Simulation summary

[r2SCAN+D3(BJ)] Sn₃GeSSe₇ in Cm: cell parameter a = 13.94 Å, lattice constant b = 3.751 Å, c lattice constant = 12.98 Å
[r2SCAN] TaMo3 in P4/nmm: cell parameter a = 3.177 Å, c lattice constant = 12.81 Å
[r2SCAN] Na₂CoSnO₄ in P2/m, chlorine substituting for oxygen (Cl_{O}) (3-fold site), 1 in 16: cell parameter a = 5.594 Å, lattice constant b = 3.125 Å, c lattice constant = 5.770 Å, ⟨d⟩ from the doped site to its 3 NNs = 2.424 Å, relative change in mean atomic volume = 4.289 %
[r2SCAN] In₃Al₃B₂N₈ in Cmm2, cadmium substituting for indium (Cd_{In}) (site 2 of 2), 1 in 6: cell parameter a = 6.262 Å, lattice constant b = 6.305 Å, c lattice constant = 8.732 Å, ⟨d⟩ from the doped site to its 4 NNs = 2.146 Å, relative change in mean atomic volume = -0.006 %
[r2SCAN] Mg₅Zn₃ in P6₃/mcm, aluminum substituting for zinc (Al_{Zn}), 1 in 12: cell parameter a = 8.015 Å, c lattice constant = 5.530 Å, ⟨d⟩ from the doped site to its 11 NNs = 2.939 Å, relative change in mean atomic volume = 0.628 %
[r2SCAN] Nb₈AsP₇ in P1: cell parameter a = 4.744 Å, lattice constant b = 6.221 Å, c lattice constant = 9.486 Å
[r2SCAN] ZrNbW₄ in F4̄3m, iron substituting for tungsten (Fe_{W}), 1 in 16: cell parameter a = 7.512 Å, ⟨d⟩ from the doped site to its 6 NNs = 2.598 Å, relative change in mean atomic volume = -1.636 %
[HSE06] RbAu2PSe4 in I222: cell parameter a = 6.436 Å, lattice constant b = 8.527 Å, c lattice constant = 9.013 Å, crystal density = 5.547 g/cm^3, mean distance to the closest neighbouring atom = 2.464 Å, min. internuclear distance = 2.233 Å
[r2SCAN] Co₄NiAg₃ in Pmm2, gold substituting for nickel (Au_{Ni}), 1 in 4: cell parameter a = 2.641 Å, lattice constant b = 8.540 Å, c lattice constant = 4.888 Å, ⟨d⟩ from the doped site to its 10 NNs = 2.679 Å, relative change in mean atomic volume = 1.853 %
[r2SCAN] Cd4SSe2Te in Amm2, O substituting for S, 1 in 4: cell parameter a = 4.326 Å, lattice constant b = 8.683 Å, c lattice constant = 12.22 Å, ⟨d⟩ from the doped site to its 4 NNs = 2.279 Å, relative change in mean atomic volume = -2.630 %
[PBEsol] CaP3, (110) film, about 11 Å thick: cell parameter a = 5.441 Å, lattice constant b = 5.582 Å, mean distance to the closest neighbouring atom = 2.351 Å, out-of-plane distance between the outermost atoms = 9.357 Å
[r2SCAN] CuInSiO₄ in Imma, aluminum substituting for silicon (Al_{Si}), 1 in 6: cell parameter a = 5.768 Å, lattice constant b = 6.800 Å, c lattice constant = 7.827 Å, ⟨d⟩ from the doped site to its 4 NNs = 1.799 Å, relative change in mean atomic volume = -0.500 %
[PBEsol] BaCo₂N₂, slab cut parallel to the (101) plane, about 8 Å thick (on the ordered crystal's own axes): cell parameter a = 6.003 Å, lattice constant b = 10.73 Å, mean distance to the closest neighbouring atom = 1.975 Å, out-of-plane distance between the outermost atoms = 5.762 Å
[HSE06] tetragonal BaO2 in I4/mmm: cell parameter a = 3.805 Å, c lattice constant = 6.857 Å, crystal density = 5.664 g/cm^3, mean distance to the closest neighbouring atom = 1.872 Å, average distance from Ba to its 10 nearest neighbors = 2.770 Å; vs observed: a = 3.811, c = 6.822 Å (diffraction), density = 5.43 g/cm³ (tetragonal)
[r2SCAN] Rb₄PtAs₂ in C2/m: cell parameter a = 10.17 Å, lattice constant b = 5.874 Å, c lattice constant = 9.995 Å, crystal density = 4.059 g/cm^3, mean distance to the closest neighbouring atom = 3.028 Å, mean nearest-neighbour distance of As = 2.340 Å
[r2SCAN] hexagonal diamond Si, titanium on a lattice site (Ti_{Si}), 1 in 36: cell parameter a = 3.844 Å, c lattice constant = 6.372 Å, ⟨d⟩ from the doped site to its 4 NNs = 2.502 Å, relative change in mean atomic volume = 1.353 %
[r2SCAN] Mg₂In₃GaO₈ in R3̄m, lead substituting for indium (Pb_{In}), 1 in 12: cell parameter a = 6.274 Å, c lattice constant = 15.18 Å, ⟨d⟩ from the doped site to its 6 NNs = 2.298 Å, relative change in mean atomic volume = 1.198 %
[r2SCAN+rVV10] Ta₂SnTe₆ in C2/m: cell parameter a = 17.82 Å, lattice constant b = 3.753 Å, c lattice constant = 8.154 Å, crystal density = 7.877 g/cm^3, mean distance to the closest neighbouring atom = 2.816 Å, lattice parameter β (conventional cell) = 105.6 °
[r2SCAN] Cr₂Mn₃Al in P4/mmm: cell parameter a = 2.808 Å, c lattice constant = 8.533 Å
[r2SCAN] hexagonal VB₂: cell parameter a = 2.986 Å, c lattice constant = 3.012 Å; vs observed: a = 2.998 Å
[r2SCAN] ZB GaAs, rhenium substituting for gallium (Re_{Ga}), 1 in 16: cell parameter a = 5.669 Å, ⟨d⟩ from the doped site to its 4 NNs = 2.396 Å, relative change in mean atomic volume = -0.035 %
[r2SCAN+rVV10] CdI2-type CoBr₂: cell parameter a = 3.720 Å, c lattice constant = 6.087 Å, crystal density = 4.981 g/cm^3, mean distance to the closest neighbouring atom = 2.578 Å, mean interlayer distance = 6.087 Å; vs observed: a = 3.728 Å (CdI2 type), density = 4.9 g/cm³
[r2SCAN] CsPbBr₃ in Cmcm: cell parameter a = 4.511 Å, lattice constant b = 14.83 Å, c lattice constant = 11.62 Å, crystal density = 4.957 g/cm^3, mean distance to the closest neighbouring atom = 3.162 Å, average distance from Cs to its 8 nearest neighbors = 3.719 Å; vs observed: CsPbBr3 (orthorhombic, Pnma): density = 4.86 g/cm³
[PBEsol] CoPt₃Ni₄ in Cm, aluminum substituting for platinum (Al_{Pt}) (site 3 of 3), 1 in 12: cell parameter a = 15.14 Å, lattice constant b = 3.690 Å, c lattice constant = 3.597 Å, ⟨d⟩ from the doped site to its 12 NNs = 2.561 Å, relative change in mean atomic volume = -0.681 %